Calculated properties

In$_4$AlP$_4$As in Imm2, #44 was studied in rev-vdW-DF2, where its cell volume per atom equals 25.8 Å3/atom.
Fe8Co7Ni in P4/mmm (-2% biaxial strain in the (001) plane) was studied in PBE, where its cell volume per atom equals 11.4 Å3/atom.
trigonal Se in P3$_1$21, #152 was studied in r²SCAN, where its cell volume per atom equals 29.1 Å3/atom. When it is measured, the volume is 27.26 Å³/atom (diffraction).
Mg$_3$As$_2$ in Pn$\bar{3}$m, #224 (+2.4% (001) biaxial strain) was studied in r²SCAN, where its cell volume per atom equals 24.2 Å3/atom. In experiments on unstrained Mg3As2 (Pn-3m), the volume is 22.70 Å³/atom (diffraction).